First-principles data

Q: What does MACE-MPA-0 (machine-learned potential) give for MnCo6Pt (Pmm2)?
A: The elastic Debye temperature is 406.3 K.

Q: What does WC give for LaPrS2Cl2 (No. 99) (1:1 superlattice)?
A: The magnetic moment is 0.33 μB/atom.

Task: estimate the PET-OMat-S+D3(BJ) (machine-learned potential) result for Y4C2SeS (R3m) (1 + 1 superlattice).
Answer: formation energy -1.29 eV/atom

Q: What does DFT-r2SCAN give for Cu3Ni3Li2 (No. 166) (2:2 superlattice)?
A: The density is 7.159 g/cm³, the mean distance to the nearest neighbour is 2.462 Å, the lattice constant a is 4.994 Å, the lattice constant c is 24.52 Å, the mean distance from Cu to its 12 nearest neighbours is 2.513 Å and the mean distance from Ni to its 12 nearest neighbours is 2.486 Å.

Q: What does BEEF-vdW give for ZrV2Mn (No. 123)?
A: The volume is 15.0 Å³/atom.

Task: estimate the DFT-r2SCAN result for ZnSnAsP (No. 81) (2:2 superlattice).
Answer: hole mass (harmonic mean over directions) 0.131 m_e

Q: What does PET-MAD-S 1.6 (machine-learned potential) give for CaPt2BiSb (No. 11)?
A: The elastic Debye temperature is 134.9 K.

Q: What does DFT-PBEsol give for marcasite-type ruthenium dinitride?
A: The formation energy is 0.17 eV/atom.

Q: What does mBJ give for La2AgAuO4 (No. 3) (2:2 superlattice) (remark: doubtful: the run may have ended in a false, metastable or unconverged electronic or spin state)?
A: The calculated band gap is 2.43 eV.

Task: estimate the DFT (LDA) result for VPdPt (No. 47) (1:1 superlattice).
Answer: density of states within about 0.4 eV of the Fermi level 0.746 states/eV per atom

Q: What does r2SCAN+SOC give for BaAuSn (No. 62)?
A: The calculated band gap is 0.00 eV.

Q: What does rVV10 give for a sheet of InSb2Se (two layers, turned 180°, Sb over Se)?
A: The calculated band gap is 0.00 eV.

Task: estimate the r2SCAN+D3(BJ) result for Mo2S2SeTe (P3m1).
Answer: formation energy -0.75 eV/atom

Task: estimate the DFT-HSE06 result for a free-standing 2D crystal of Mn2Ga2Se5 (bilayer, 180° twist, Se above subsurface Se).
Answer: magnetic moment 1.11 μB/atom

Q: What does DFT-r2SCAN give for RbZnAs (No. 194)?
A: The volume is 28.2 Å³/atom.

Q: What does DFT-HSE06 give for MoAs (I41md)?
A: The volume is 15.8 Å³/atom.

Task: estimate the DFT-HSE06 result for BaCaZrPbO6 (Cm) (1 + 1 superlattice).
Answer: mean distance from Ba to its 12 nearest neighbours 2.961 Å and mean distance from Ca to its 12 nearest neighbours 2.943 Å

Q: What does optB86b-vdW give for wurtzite magnesium oxide (No. 186)?
A: The volume is 11.9 Å³/atom.
As measured, MgO (Fm-3m) has a volume of 9.34 Å³/atom (diffraction).

Q: What does HISS give for MgMnSe2 (No. 129) (2:2 superlattice) (remark: not the ground state)?
A: The magnetic moment is 1.25 μB/atom.

Q: What does CAM-B3LYP give for Zn4SeTe3 (No. 160)?
A: The median energy of the optical transitions is 8.168 eV.

Task: estimate the r2SCANh result for titanium dioxide-II (No. 60).
Answer: median energy of the optical transitions 6.607 eV

Task: estimate the MACE-MPA-0+D3(BJ) (machine-learned potential) result for Ba2OTe (P4/nmm).
Answer: volume 32.0 Å³/atom
Measurements on it find a volume of 31.49 Å³/atom (200 K, diffraction).

Task: estimate the DFT-HSE06 result for K2BiSbS2Te2 (No. 6) (3:3 superlattice) (remark: doubtful: it includes the strain energy of another functional's geometry).
Answer: formation energy -0.66 eV/atom

Q: What does HSEsol give for GeSeS (No. 115) (2:2 superlattice)?
A: The median energy of the optical transitions is 6.306 eV.

Task: estimate the DFT-HSE06 result for B4SbAsP2 (Pm) (1 + 1 superlattice).
Answer: electron effective mass 0.28 m_e

Task: estimate the DFT-HSE06 result for B2 ruthenium monosilicide.
Answer: calculated band gap 0.00 eV
Experiment gives RuSi (P213) a band gap of 0.26 eV (electrical transport).

Task: estimate the MS-PBEl result for Pt5In (Cmmm) (remark: doubtful: it includes the strain energy of another functional's geometry).
Answer: formation energy -0.23 eV/atom

Task: estimate the DFT-r2SCAN result for NbRuO4 (No. 65) (1:1 superlattice).
Answer: mean distance from Nb to its 6 nearest neighbours 2.005 Å

Q: What does HISS+SOC give for SrAlBi2 (No. 123)?
A: The calculated band gap is 0.00 eV.

Q: What does DFT-r2SCAN give for delafossite AgInO2 (R-3m)?
A: The formation energy is -1.27 eV/atom.

Task: estimate the DFT-PBEsol result for Ag4PtAu (No. 164) (1:1 superlattice).
Answer: volume 16.3 Å³/atom

Q: What does GW (G₀W₀@r2SCAN) give for IrSnS (P21/c)?
A: The calculated band gap is 1.14 eV.